DFT results

compound & symmetry & case & experiment & functional & remark & result \\
\hline
GaAl2N3 & P63mc & C substituting for N (next to 1 Al and 3 Ga), 4.17% C & - & PBE & - & lattice parameter a 3.159 angstrom; c 15.40 angstrom; avg. dopant–NN distance (4 neighbors) 1.968 angstrom; relative change in volume per atom 0.549 % \\
Ti$_{2}$GaAs$_{3}$ & P$\bar{6}$m2, hexagonal & phosphorus dopant on an arsenic site (next to 3 Ga and 3 Ti), 1 in 12 & - & MACE-MPA-0 (machine-learned potential) & - & energy of substitution -0.3 eV \\
B20 manganese silicide & - & - & volume 11.82 Å³/atom (diffraction) & PBEsol & - & average volume per atom 11 A^3/atom \\
CdMgZn$_{2}$Te$_{4}$ & Pm, monoclinic & - & - & LDA & - & electron band mass 0.09 mₑ \\
WMo$_{2}$ & C2/m, monoclinic & manganese dopant on a molybdenum site (next to 4 Mo and 4 W), 1 in 24 & - & r2SCAN & doubtful: it includes the strain energy of another functional's geometry & energy of substitution 0.5 eV \\
Pt$_{2}$In$_{3}$Al & Cmmm, orthorhombic & (010) slab, 18.8 Å film & - & PBEsol & - & average distance from each atom to its closest neighbor 2.629 angstrom; slab thickness between the outermost nuclei 17.96 angstrom; minimum atomic pair distance r$_{min}$ 2.536 angstrom \\
Sn$_{2}$Si$_{4}$C$_{5}$Ge & Cm, monoclinic & boron dopant on a silicon site (site 3 of 4), 12.5% B & - & PBE & - & average DOS within approximately ±0.4 eV of the Fermi level 0.064 states/eV per atom \\
Cs$_{2}$BrI & P4/mmm, tetragonal & - & - & MACE-MPA-0 (machine-learned potential) & - & E$_{form}$ -1.8 eV per atom \\
BiSb$_{3}$Te$_{6}$ & Cm, monoclinic & freestanding sheet, 2 layers & - & PBE+D3(BJ) & - & conduction band minimum below the vacuum level 4.2 eV \\
WMo$_{2}$S$_{2}$Se$_{4}$ & Cm, monoclinic & freestanding sheet, 2 layers & - & HSE06@PBE & - & computed minimum vertical band gap 2.081 eV \\
CdHgS$_{2}$ & P3m1, trigonal & (11$\bar{2}$0) slab, 8.4 Å film & - & HSE06@PBE & - & computed energy gap 2.1 eV \\
Pb$_{3}$Sn$_{2}$S$_{2}$Se$_{3}$ & R$\bar{3}$m, rhombohedral & (11$\bar{2}$0) slab, 8.6 Å film & - & PBE & - & E$_{surf}$ 0.2 J m⁻² \\